Calculated properties

Compound & Space group & Theory & Volume per atom [Å^3/atom] & lab value \\
\hline
Sb2Se2Te & C2/m & BEEF-vdW & 31.7 & Sb2Se2Te (R3m): volume = 28.79 Å³/atom (diffraction) \\